DFT results

GaIn2P2As [#71], at 10 GPa by DFT (r2SCAN) -> cell volume per atom 18.3 Å³ per atom
B3 MgTe, +1% biaxial strain in the (110) plane by DFT-PBEsol -> cell volume per atom 33.7 Å³ per atom; vs measured: unstrained MgTe (P63mc): volume 33.00 Å³/atom (diffraction)
PtNiTa [#12], at 3 GPa by DFT-PBEsol -> cell volume per atom 14.3 Å³ per atom
AlPtLaO6 [#149], -1% biaxial strain in the (10-10) plane by MACE-MPA-0 (machine-learned potential) -> cell volume per atom 13.0 Å³ per atom
C6H5NO2 [P-1], at 0.5 GPa by r²SCAN+D3(BJ) -> cell volume per atom 8.9 Å³ per atom; vs measured: C6H5NO2 (P-1) at ambient pressure: volume 9.91 Å³/atom (295 K, diffraction)
C4H4GaI3N2 [#2], -0.8% biaxial strain in the (001) plane by r²SCAN+D3(BJ) -> cell volume per atom 19.3 Å³ per atom; vs measured: unstrained C4H4GaI3N2 (P-1): volume 19.56 Å³/atom (123 K, diffraction)
Ir3La2GeSi4 [#115], at 1.5 GPa by BEEF-vdW -> cell volume per atom 18.2 Å³ per atom
HfTi5 [#38] by PET-OMat-S (machine-learned potential) -> cell volume per atom 18.2 Å³ per atom
NbHf3CN3 [#38] by DFT-PBEsol -> cell volume per atom 11.4 Å³ per atom
B2Al3N4P [I-4m2] by DFT-PBEsol -> cell volume per atom 9.8 Å³ per atom
ordered W0.5Mo0.5O3 [#129] by PET-OMAD-S (machine-learned potential) -> cell volume per atom 14.0 Å³ per atom
ZnPd3Sr2Ge4 [#115], +0.5% uniaxial strain along [001] by DFT-PBEsol -> cell volume per atom 19.4 Å³ per atom
VNaBr6 [#216] by LDA+U -> cell volume per atom 28.7 Å³ per atom
CO2 [#167] by rVV10 -> cell volume per atom 14.0 Å³ per atom; vs measured: CO2 (Pa-3): volume 14.82 Å³/atom (150 K, diffraction)
AgAu2Sb [#123] by SevenNet-l3i5 (machine-learned potential) -> cell volume per atom 23.0 Å³ per atom
Sc3Y2LaO9 [#8] by DFT-PBEsol -> cell volume per atom 12.7 Å³ per atom